Formula  Space group  Case  Theory  Remark  Result  experimental value
marcasite-type FeSe2  Pnnm  at 8 GPa  DFT (PBEsol)  without LO-TO splitting  highest Γ-point phonon frequency 356 1/cm  -
Rb2NaCaF6  Fm-3m  at 9 GPa  DFT (PBEsol)  -  min. optical phonon freq. at Γ (imag. as negative) -66.04 1/cm  -
Hf3CN2  P-3m1  -  r2SCAN meta-GGA  -  ρ(300 K) 14.1 μΩ cm  -
Ti2MoCu  Fm-3m  -  r2SCAN meta-GGA  -  calculated energy gap 0.00 eV  -
RbLaS2  R3m  fixed CsLaS2 cell  r2SCANh  -  calculated E_g^dir 3.953 eV  -
CuSn4  Ccce  +2% uniaxial strain along [010], other dimensions held  r2SCAN meta-GGA  -  average DOS within approximately ±0.2 eV of the Fermi level 0.417 states/eV per atom; uniaxial stress (tension positive) 1.482 GPa  -
B4PAs2Sb  Pmm2  (100) plane strained biaxially by +0.5%  HSE06 hybrid DFT  -  calculated E_g^dir 1.367 eV  -
NbCu2  P6/mmm  -  r2SCAN meta-GGA  -  average DOS within approximately ±0.4 eV of the Fermi level 0.349 states/eV per atom  -
In3NAs2  P3m1  (10-10) plane strained biaxially by +1%  PET-MAD-S 1.6 (machine-learned potential)  -  average volume per atom 24.0 Å^3/atom  -
MgTe  Fm-3m  -  vdW-DF3-opt2  -  average volume per atom 26.2 Å^3/atom  MgTe (P63mc): volume 33.00 Å³/atom (diffraction)
PbGe2SSeTe  I4mm  -  r2SCAN meta-GGA  -  harmonic mean of the directional hole effective masses 0.101 m0  -
PdPtNi2GeSi  P4mm  -  MACE-MPA-0 (machine-learned potential)  -  average volume per atom 13.4 Å^3/atom  -
RuNi2Al3  P4/mmm  -  DFT (PBEsol)  -  ρ(300 K) 9.5 μΩ cm  -
GdScO2  R-3m  fixed LuScO2 cell  DFT (PBEsol)  without LO-TO splitting  highest Γ-point phonon frequency 666 1/cm  -
TaVSi2As2  P4mm  -  HSE06 hybrid DFT  -  heat of formation -0.57 eV per atom  -
CsNaSeF6  P312  (0001) plane strained biaxially by -2%  r2SCAN meta-GGA  -  strain perpendicular to the (0001) plane 2.078 %  -